| crystal | symmetry | system | lab value | theory | remark | result |
|---|---|---|---|---|---|---|
| 2H-CuAlO2 | P63/mmc | H substituting for O, 1 in 16 | - | vdW-DF3-opt2 | - | theoretical max. energy gap near E$_F$ 1.812 eV; theoretical HOMO-LUMO energy gap ΔE$_{HL}$ 0.000 eV |
| Ga$_2$Al$_5$Sb$_7$ | R3m, No. 160 | neutral Ga-site vacancy (site 2 of 2), 42-atom supercell | - | BEEF-vdW | doubtful | theoretical max. energy gap near E$_F$ 0.368 eV |
| HgGa$_2$Se$_3$Te | P1, No. 1 | neutral Te-site vacancy, 35-atom supercell | - | CAM-B3LYP | - | theoretical max. energy gap near E$_F$ 4.273 eV; theoretical HOMO-LUMO energy gap ΔE$_{HL}$ 4.273 eV |
| wurtzite CdSe | - | Ca replacing Cd, 1 out of 18 | undoped CdSe (wurtzite, P63mc): band gap 1.73 eV (at Γ) | HLE17 | - | theoretical max. energy gap near E$_F$ 1.660 eV; theoretical HOMO-LUMO energy gap ΔE$_{HL}$ 1.660 eV |
| Ge$_3$Si$_{13}$ | P1, No. 1 | - | - | DFT-PBEsol | - | theoretical max. energy gap near E$_F$ 0.316 eV; theoretical HOMO-LUMO energy gap ΔE$_{HL}$ 0.316 eV |
| Na$_2$TlInS$_4$ | P2/m, No. 10 | - | - | WC | - | theoretical max. energy gap near E$_F$ 0.680 eV; theoretical HOMO-LUMO energy gap ΔE$_{HL}$ 0.680 eV |
| tetragonal scheelite BiVO$_4$ | I4$_1$/a, No. 88 | Mn replacing vanadium, 1 out of 4 | - | DFT-PBEsol | - | theoretical max. energy gap near E$_F$ 0.786 eV; theoretical HOMO-LUMO energy gap ΔE$_{HL}$ 0.786 eV |
| Cs$_2$PdTe$_2$ | Pbam, No. 55 | Au replacing Pd, 1 out of 8 | - | DFT-r2SCAN | - | theoretical max. energy gap near E$_F$ 0.848 eV; theoretical HOMO-LUMO energy gap ΔE$_{HL}$ 0.000 eV |
| Tl$_2$CuAsO$_4$ | P2$_1$, No. 4 | P replacing As, 1 out of 4 | - | DFT-HSE06 | - | theoretical max. energy gap near E$_F$ 3.145 eV; theoretical HOMO-LUMO energy gap ΔE$_{HL}$ 3.145 eV |
| InGa$_3$AlSb$_5$ | P1, No. 1 | - | - | TM | - | theoretical max. energy gap near E$_F$ 0.460 eV; theoretical HOMO-LUMO energy gap ΔE$_{HL}$ 0.460 eV |
| wurtzite-stannite MgCu$_2$SiS$_4$ | - | W replacing Mg, 1 out of 4 | undoped MgCu2SiS4 (orthorhombic, Pmn21): band gap 3.2 eV | ωB97X | - | theoretical max. energy gap near E$_F$ 5.653 eV; theoretical HOMO-LUMO energy gap ΔE$_{HL}$ 5.653 eV; total spin magnetic moment of the cell 2 μB; maximum atom-resolved spin moment 1.288 μB |
| TiSnS4 | P2221 | - | - | DFT-HSE06 | - | theoretical max. energy gap near E$_F$ 2.568 eV; theoretical HOMO-LUMO energy gap ΔE$_{HL}$ 2.568 eV |
| Mg$_2$SiO$_4$ | P-3m1, No. 164 | Zr replacing Mg (site 1 of 2), 1 out of 8 | undoped Mg2SiO4 (forsterite, Pnma): band gap 8.7 eV (300 K, normal-incidence specular reflectance) | DFT-PBEsol | doubtful: the moment doesn't fit the electron count, so bands are partly filled on this k-mesh | theoretical max. energy gap near E$_F$ 3.956 eV; theoretical HOMO-LUMO energy gap ΔE$_{HL}$ 0.000 eV |
| SiAs | - | neutral Si vacancy (site 2 of 3) in a sheet, 36-atom cell | - | DFT-r2SCAN | - | theoretical max. energy gap near E$_F$ 0.881 eV; theoretical HOMO-LUMO energy gap ΔE$_{HL}$ 0.552 eV |
| stannite CZGS | I-42m | Co_{Zn}, 1-in-4 replacement | undoped Cu2ZnGeS4 (stannite, I-42m): band gap 2.25 eV (300 K, direct) | DFT-HSE06 | - | theoretical max. energy gap near E$_F$ 1.758 eV; theoretical HOMO-LUMO energy gap ΔE$_{HL}$ 1.758 eV; total spin magnetic moment of the cell 3 μB; maximum atom-resolved spin moment 2.570 μB |
| Cs$_2$TeCl$_4$I$_2$ | I4/mmm, No. 139 | neutral I-on-Te antisite defect, 36-atom supercell | - | DD-r2SCANH | - | theoretical max. energy gap near E$_F$ 1.885 eV; theoretical HOMO-LUMO energy gap ΔE$_{HL}$ 1.885 eV; total spin magnetic moment of the cell 1 μB; maximum atom-resolved spin moment 0.272 μB |
| Rb$_2$MnCl$_4$ | I4/mmm, No. 139 | I replacing Cl (next to 1 Mn), 1 out of 16 | - | RS-DDH | - | theoretical max. energy gap near E$_F$ 6.213 eV; theoretical HOMO-LUMO energy gap ΔE$_{HL}$ 6.213 eV; total spin magnetic moment of the cell 0.000 μB; maximum atom-resolved spin moment 4.611 μB |
| Pb4SnSSe4 | R3m | - | - | DFT-HSE06 | - | theoretical max. energy gap near E$_F$ 0.531 eV; theoretical HOMO-LUMO energy gap ΔE$_{HL}$ 0.531 eV |
| γ-Na$_2$MoO$_4$ | - | neutral native O interstitial, 28-atom supercell | undoped Na2MoO4 (Fd-3m): optical gap 4.57 eV (absorption edge from [F(R)hv]^2 plot, UV-Vis diffuse reflectance) | DFT-HSE06 | - | theoretical max. energy gap near E$_F$ 4.994 eV; theoretical HOMO-LUMO energy gap ΔE$_{HL}$ 4.994 eV |
| SiO$_2$ | C2/m, No. 12 | - | SiO2 (amorphous, fused silica): band gap 9.0 eV (298 K) | evGW0@PBEsol | - | theoretical max. energy gap near E$_F$ 9.224 eV; theoretical HOMO-LUMO energy gap ΔE$_{HL}$ 9.224 eV |
| Mg$_2$WO$_5$ | Cmcm, No. 63 | N replacing O (3-fold site), 1 out of 30 | - | DD-r2SCANH | - | theoretical max. energy gap near E$_F$ 4.359 eV; theoretical HOMO-LUMO energy gap ΔE$_{HL}$ 4.359 eV; total spin magnetic moment of the cell 1 μB; maximum atom-resolved spin moment 0.703 μB |
| Pb$_3$Cd$_3$S$_4$Se$_2$ | Cm, No. 8 | neutral Pb-site vacancy (site 1 of 3), 36-atom supercell | - | r2SCAN0 | - | theoretical max. energy gap near E$_F$ 1.623 eV |
| Ga$_4$N$_3$P | I-42m, No. 121 | - | - | DD-RSH-CAM | - | theoretical max. energy gap near E$_F$ 1.794 eV; theoretical HOMO-LUMO energy gap ΔE$_{HL}$ 1.794 eV |
| CaBiBS$_4$ | P-1, No. 2 | neutral native Ca interstitial, 28-atom supercell | - | HSE06+D3(BJ) | - | theoretical max. energy gap near E$_F$ 1.844 eV; theoretical HOMO-LUMO energy gap ΔE$_{HL}$ 1.844 eV |
| Cu$_2$HgSiSTe$_3$ | Cm, No. 8 | As replacing Te (site 1 of 2), 1 out of 12 | - | DFT-r2SCAN | - | theoretical max. energy gap near E$_F$ 0.298 eV; theoretical HOMO-LUMO energy gap ΔE$_{HL}$ 0.000 eV |
| Na2ScCrSe4 | P2/m | cadmium atom occupying a chromium lattice site, 1-in-4 replacement | - | DFT-PBEsol | doubtful: the moment doesn't fit the electron count, so bands are partly filled on this k-mesh | theoretical max. energy gap near E$_F$ 0.774 eV; theoretical HOMO-LUMO energy gap ΔE$_{HL}$ 0.000 eV |
| Pb$_3$Cd$_5$S$_6$Te$_2$ | Cm, No. 8 | Se replacing S (site 2 of 6), 1 out of 12 | - | DFT-HSE06 | - | theoretical max. energy gap near E$_F$ 1.647 eV; theoretical HOMO-LUMO energy gap ΔE$_{HL}$ 1.647 eV |
| CoI$_3$ | C2/m, No. 12 | - | - | DD-r2SCANH | - | theoretical max. energy gap near E$_F$ 1.575 eV; theoretical HOMO-LUMO energy gap ΔE$_{HL}$ 1.575 eV |
| Ba$_2$SrCaTe$_4$ | P2/m, No. 10 | As replacing Te (next to 3 Ba, 2 Ca and 1 Sr), x_As = 6.25% | - | DFT-HSE06 | - | theoretical max. energy gap near E$_F$ 1.113 eV; theoretical HOMO-LUMO energy gap ΔE$_{HL}$ 0.875 eV; total spin magnetic moment of the cell 1 μB; maximum atom-resolved spin moment 0.617 μB |
| YPb$_2$SbO$_6$ | C2/m, No. 12 | - | - | DFT-r2SCAN | - | theoretical max. energy gap near E$_F$ 2.735 eV; theoretical HOMO-LUMO energy gap ΔE$_{HL}$ 2.735 eV |
| Sr$_4$CaTe$_5$ | I4/mmm, No. 139 | neutral native Te interstitial, 30-atom supercell | - | DFT-r2SCAN | - | theoretical max. energy gap near E$_F$ 1.588 eV; theoretical HOMO-LUMO energy gap ΔE$_{HL}$ 1.588 eV |
| skippenite (Bi$_2$Se$_2$Te) | R-3m, No. 166 | Lu replacing Bi, x_Lu = 7.14% | undoped Bi2Se2Te (alloy, R-3m): band gap 0.25 eV (ARPES at 10-80 K) | rVV10 | - | theoretical max. energy gap near E$_F$ 0.729 eV; theoretical HOMO-LUMO energy gap ΔE$_{HL}$ 0.729 eV |